ordered Mg0.125Zn0.875O [P3m1, #156], gap: HSE06, wavelength: 532, thickness: 500 by an independent-particle absorption spectrum (r²SCAN, shifted to HSE06's gap) => computed energy of the absorption threshold above the fundamental gap 0.01 eV, index of refraction n for 532 nm light 2.00, double refraction for 532 nm light 0.003
alpha-NaSbS2, gap: HSE06, wavelength: 589, thickness: 500 by an independent-particle absorption spectrum (r²SCAN+rVV10, shifted to HSE06's gap) => computed energy of the absorption threshold above the fundamental gap 0.32 eV, index of refraction n for 589 nm light 3.24, double refraction for 589 nm light 0.494
orthorhombic CdTiO3 [Pnma, #62], gap: HSE06, wavelength: 589, thickness: 500 by an independent-particle absorption spectrum (r²SCAN, shifted to HSE06's gap) => computed energy of the absorption threshold above the fundamental gap 0.23 eV, index of refraction n for 589 nm light 2.46, double refraction for 589 nm light 0.021
antiperovskite Ca3BiN [Pm-3m], gap: own, wavelength: 589, thickness: 500 by r2SCAN => computed energy of the absorption threshold above the fundamental gap 0.02 eV, computed Kane energy parameter of the lowest vertical band-to-band transition 2.08 eV, index of refraction n for 589 nm light 3.31, double refraction for 589 nm light 0.000
Cd3Ru2O9 [P-1, #2] by an independent-particle absorption spectrum (r²SCAN, shifted to HSE06's gap) => computed energy of the absorption threshold above the fundamental gap 0.02 eV, double refraction for 589 nm light 1.524, index of refraction n for 589 nm light 2.23
Ga4V2O9 [C2/m, #12], gap: own, wavelength: 589, thickness: 30 by r²SCAN+U => computed energy of the absorption threshold above the fundamental gap 0.12 eV, computed Kane energy parameter of the lowest vertical band-to-band transition 0.00 eV, index of refraction n for 589 nm light 2.06, double refraction for 589 nm light 0.069
AlTa2O6 [Cmmm, #65], gap: HSE06, wavelength: 589, thickness: 500 by an independent-particle absorption spectrum (r²SCAN, shifted to HSE06's gap) => computed energy of the absorption threshold above the fundamental gap 0.11 eV, index of refraction n for 589 nm light 1.95, double refraction for 589 nm light 0.404
LaGaOS2 [Pbcm, #57] by an independent-particle absorption spectrum (r²SCAN, shifted to HSE06's gap) => computed energy of the absorption threshold above the fundamental gap 0.40 eV, double refraction for 589 nm light 0.151, index of refraction n for 589 nm light 2.54
Ag2SnTe2Se [Cmc2_1, #36], gap: G0W0, wavelength: 248, thickness: 500 by an independent-particle absorption spectrum (r²SCAN, shifted to G0W0's gap) => computed energy of the absorption threshold above the fundamental gap 0.10 eV, index of refraction n for 248 nm light 2.39, double refraction for 248 nm light 0.524
Tl2CdSnTe4 [I-42m, #121], gap: own, wavelength: 589, thickness: 500 by r2SCAN => computed energy of the absorption threshold above the fundamental gap 0.69 eV, computed Kane energy parameter of the lowest vertical band-to-band transition 0.00 eV, index of refraction n for 589 nm light 4.34, double refraction for 589 nm light 1.026
Dy6NpO12 [R-3, #148] by an independent-particle absorption spectrum (r²SCAN, shifted to HSE06's gap) (remark: 4f levels left out) => computed energy of the absorption threshold above the fundamental gap 0.45 eV
Ag2Ta4O11 [R-3c], gap: own, wavelength: 589, thickness: 500 by r2SCAN => computed energy of the absorption threshold above the fundamental gap 0.32 eV, computed Kane energy parameter of the lowest vertical band-to-band transition 0.00 eV, index of refraction n for 589 nm light 2.31, double refraction for 589 nm light 0.107
MoTe2 [P6_3/mmc, #194] by an independent-particle absorption spectrum (r²SCAN, shifted to HSE06's gap) => computed energy of the absorption threshold above the fundamental gap 0.59 eV, double refraction for 589 nm light 0.484, index of refraction n for 589 nm light 5.10; vs experiment: size of the birefringence 1.54 (roughly, negative, for light of 1,550 nm, by spectroscopic ellipsometry, on exfoliated multilayer flakes), refractive index 4.84 (2H, at 1550 nm, in the basal plane, spectroscopic ellipsometry)
Ti2SnO6 [P-31m, #162], gap: G0W0, wavelength: 800, thickness: 500 by an independent-particle absorption spectrum (r²SCAN+rVV10, shifted to G0W0's gap) => computed energy of the absorption threshold above the fundamental gap 0.70 eV, index of refraction n for 800 nm light 2.29, double refraction for 800 nm light 0.145
Y3GaS6 [Cmc21] by an independent-particle absorption spectrum (r²SCAN, shifted to HSE06's gap) => computed energy of the absorption threshold above the fundamental gap 0.25 eV, double refraction for 589 nm light 0.061, index of refraction n for 589 nm light 2.54
Pr2O2Te [I4/mmm, #139], gap: HSE06, wavelength: 589, thickness: 500 by an independent-particle absorption spectrum (r²SCAN, shifted to HSE06's gap) (remark: 4f levels left out) => computed energy of the absorption threshold above the fundamental gap 0.62 eV, index of refraction n for 589 nm light 2.65, double refraction for 589 nm light 0.269
CaCu2SiTe3S [Cm] by an independent-particle absorption spectrum (r²SCAN, shifted to HSE06's gap) => computed energy of the absorption threshold above the fundamental gap 0.71 eV, double refraction for 589 nm light 0.092, index of refraction n for 589 nm light 3.19
YAlCO [P63mc] by an independent-particle absorption spectrum (r²SCAN, shifted to HSE06's gap) => computed energy of the absorption threshold above the fundamental gap 0.92 eV, double refraction for 589 nm light 0.287, index of refraction n for 589 nm light 2.68
corundum-type Ga2O3, gap: G0W0, wavelength: 193, thickness: 500 by an independent-particle absorption spectrum (r²SCAN, shifted to G0W0's gap) => computed energy of the absorption threshold above the fundamental gap 0.27 eV, index of refraction n for 193 nm light 2.20, double refraction for 193 nm light 0.075; vs experiment: Ga2O3 (R-3c): refractive index 2.01 (film, 269 nm, at 633 nm, spectroscopic ellipsometry)
KGdCuO3 [C2/m, #12] by r²SCAN+U => computed energy of the absorption threshold above the fundamental gap 0.01 eV, double refraction for 589 nm light 0.360, index of refraction n for 589 nm light 1.83
Sc2WO6 [P4_2/mnm, #136] by an independent-particle absorption spectrum (r²SCAN, shifted to HSE06's gap) => computed energy of the absorption threshold above the fundamental gap 0.46 eV, double refraction for 589 nm light 0.088, index of refraction n for 589 nm light 2.27
BiAl(BO3)2 [C2, #5], gap: HSE06, wavelength: 589, thickness: 500 by an independent-particle absorption spectrum (r²SCAN, shifted to HSE06's gap) => computed energy of the absorption threshold above the fundamental gap 0.30 eV, index of refraction n for 589 nm light 1.71, double refraction for 589 nm light 0.103
Ca2TaMoO6 [P2_1/c, #14] by an independent-particle absorption spectrum (r²SCAN, shifted to HSE06's gap) => computed energy of the absorption threshold above the fundamental gap 0.61 eV, double refraction for 589 nm light 0.057, index of refraction n for 589 nm light 2.42
xanthiosite (Ni3(AsO4)2), gap: own, wavelength: 589, thickness: 50 by r²SCAN+U => computed energy of the absorption threshold above the fundamental gap 0.67 eV, computed Kane energy parameter of the lowest vertical band-to-band transition 0.03 eV, index of refraction n for 589 nm light 2.05, double refraction for 589 nm light 0.064
Sb3AsS6 [Pmc2_1, #26] by an independent-particle absorption spectrum (r²SCAN, shifted to HSE06's gap) => computed energy of the absorption threshold above the fundamental gap 0.20 eV, double refraction for 589 nm light 1.305, index of refraction n for 589 nm light 4.33
ZnAl10O16 [R3m, #160] by an independent-particle absorption spectrum (r²SCAN, shifted to HSE06's gap) => computed energy of the absorption threshold above the fundamental gap 0.19 eV, double refraction for 589 nm light 0.010, index of refraction n for 589 nm light 1.71
3R β-CuSCN by an independent-particle absorption spectrum (r²SCAN+rVV10, shifted to HSE06's gap) => computed energy of the absorption threshold above the fundamental gap 0.52 eV, double refraction for 589 nm light 0.714, index of refraction n for 589 nm light 2.25
Ca5Sn2As6 [Pbam, #55] by an independent-particle absorption spectrum (r²SCAN, shifted to r²SCAN+rVV10's gap) => computed energy of the absorption threshold above the fundamental gap 0.29 eV
Rb2Ti4O9 [C2/m, #12], gap: own, wavelength: 589, thickness: 500 by r2SCAN => computed energy of the absorption threshold above the fundamental gap 0.08 eV, computed Kane energy parameter of the lowest vertical band-to-band transition 0.79 eV, index of refraction n for 589 nm light 2.09, double refraction for 589 nm light 0.097
layered LiNbO2, gap: own, wavelength: 589, thickness: 500 by r2SCAN => computed energy of the absorption threshold above the fundamental gap 0.00 eV, computed Kane energy parameter of the lowest vertical band-to-band transition 3.06 eV, index of refraction n for 589 nm light 3.13, double refraction for 589 nm light 1.360
CsSb2F7 [C2/c, #15], gap: HSE06, wavelength: 589, thickness: 500 by an independent-particle absorption spectrum (r²SCAN, shifted to HSE06's gap) => computed energy of the absorption threshold above the fundamental gap 0.44 eV, index of refraction n for 589 nm light 1.64, double refraction for 589 nm light 0.072
Cu2MgSiSeS3 [Cm, #8] by an independent-particle absorption spectrum (r²SCAN+rVV10, shifted to HSE06's gap) => computed energy of the absorption threshold above the fundamental gap 0.12 eV, double refraction for 589 nm light 0.101, index of refraction n for 589 nm light 2.59